Simulation summary

lithium iodide in Fm-3m; PBE+D3 (remark: without LO-TO splitting); highest zone-center phonon: 166 cm⁻¹; vs lab value: LiI (Fm-3m): highest zone-centre phonon = 144 cm⁻¹ (film, far-infrared transmission)